DFT results

compound & symmetry & case & experiment & method & remark & result \\
\hline
Na$_3$SbAs$_2$Cl$_2$ & Fmm2, #42 & at 4.5 GPa & - & r²SCAN & doubtful & density of states within about 0.2 eV of the Fermi level 0.288 states/eV per atom \\
Fe2AsBr & P-6m2 & at 15 GPa & - & rev-vdW-DF2 & - & density of states within about 0.2 eV of the Fermi level 0.859 states/eV per atom; mean Fermi velocity 1.540 10⁵ m/s; spin polarisation near the Fermi level -47.47 %; largest spin moment on one atom 1.114 μB \\
B2 TiAu & - & - & TiAu (orthorhombic Pmma): ordered moment = 0.15 μB (for Ti, neutron diffraction) & PW91 & - & density of states within about 0.2 eV of the Fermi level 1.144 states/eV per atom; mean Fermi velocity 2.726 10⁵ m/s; spin polarisation near the Fermi level 25.20 %; largest spin moment on one atom 0.630 μB \\
antiperovskite tetracobalt nitride & - & - & Co4N (Pm-3m): ordered moment = 1.43 μB (film, for Co, 300 K, XMCD) & PW91 & - & density of states within about 0.2 eV of the Fermi level 1.312 states/eV per atom; spin polarisation near the Fermi level -78.41 %; largest spin moment on one atom 1.890 μB \\
VS2 & - & sheet & - & r²SCAN & - & density of states within about 0.2 eV of the Fermi level 0.773 states/eV per atom \\
ZrS2 & Fm-3m & - & - & LDA & doubtful & density of states within about 0.2 eV of the Fermi level 0.230 states/eV per atom \\
ZrPtGe$_2$ & Pmn2$_1$, #31 & +3% shear strain between [010] and [100] & - & SCAN & - & density of states within about 0.2 eV of the Fermi level 0.390 states/eV per atom; energy relative to the unstrained cell 3.287 meV/atom; shear stress 1.996 GPa \\
beta-iron monoboride & Pnma, #62 & +2% biaxial strain in the (001) plane & unstrained FeB (Pnma): ordered moment = 1.1 μB (for Fe, 4 K, magnetisation) & RPBE & - & density of states within about 0.2 eV of the Fermi level 0.784 states/eV per atom; spin polarisation near the Fermi level -66.03 %; largest spin moment on one atom 1.293 μB \\
Li2Ag3 & I4/mmm & +1.6% biaxial strain in the (001) plane & - & PBEsol & doubtful: the k-mesh, or the interpolation on it, may be too coarse & density of states within about 0.2 eV of the Fermi level 0.283 states/eV per atom \\
CdZrNi$_2$In & Cmmm, #65 & +1% uniaxial strain along [001] & - & RPBE & - & density of states within about 0.2 eV of the Fermi level 0.614 states/eV per atom \\
W$_2$ReMoO$_8$ & - & atomically thin sheet, +0.75% biaxial strain in its plane & - & PBEsol & - & density of states within about 0.2 eV of the Fermi level 0.288 states/eV per atom; energy relative to the unstrained cell 1.968 meV/atom; mean in-plane stress, positive in tension 2.160 N/m \\
Ni$_6$SbTe$_2$ & I4mm, #107 & +2% biaxial strain in the (110) plane, other dimensions held & - & PBEsol & - & density of states within about 0.2 eV of the Fermi level 0.736 states/eV per atom \\
Ti$_6$GaSb & P-6m2, #187 & - & - & PBE & - & density of states within about 0.2 eV of the Fermi level 1.034 states/eV per atom \\
TaNbS$_5$ & I4mm, #107 & - & - & LAK & - & density of states within about 0.2 eV of the Fermi level 0.420 states/eV per atom \\
ScVBr$_6$ & P-31m, #162 & - & - & PBE & - & density of states within about 0.2 eV of the Fermi level 0.745 states/eV per atom; spin polarisation near the Fermi level 100 %; largest spin moment on one atom 1.770 μB \\
Ni$_3$CuIn$_2$ & P-6m2, #187 & at 6 GPa & - & PBE & - & density of states within about 0.2 eV of the Fermi level 0.500 states/eV per atom \\
Ti2SiGe & Pmmm & +1.6% uniaxial strain along [100], other dimensions held & - & r²SCAN & - & density of states within about 0.2 eV of the Fermi level 0.521 states/eV per atom \\
VW3 & Cmmm & -1% biaxial strain in the (001) plane & - & r²SCAN & - & density of states within about 0.2 eV of the Fermi level 0.440 states/eV per atom \\
SiSn & P3m1, #156 & - & - & PBEsol & - & density of states within about 0.2 eV of the Fermi level 0.183 states/eV per atom \\
HfWGa$_6$ & C2/m, #12 & - & - & PBE & - & density of states within about 0.2 eV of the Fermi level 0.361 states/eV per atom \\
WMo$_7$ & P2/m, #10 & +0.8% biaxial strain in the (100) plane & - & PBE & - & density of states within about 0.2 eV of the Fermi level 0.639 states/eV per atom; energy relative to the unstrained cell 2.328 meV/atom; mean in-plane stress, positive in tension 3.296 GPa \\
fcc titanium & - & +3% biaxial strain in the (110) plane, other dimensions held & - & LDA & - & density of states within about 0.2 eV of the Fermi level 1.883 states/eV per atom; mean Fermi velocity 3.161 10⁵ m/s \\
AgCu$_2$Co$_2$ & R3m, #160 & - & - & r²SCAN & - & density of states within about 0.2 eV of the Fermi level 0.547 states/eV per atom; spin polarisation near the Fermi level -50.48 %; largest spin moment on one atom 1.979 μB \\
InNbS4 & R-3m & - & - & WC & - & density of states within about 0.2 eV of the Fermi level 0.471 states/eV per atom \\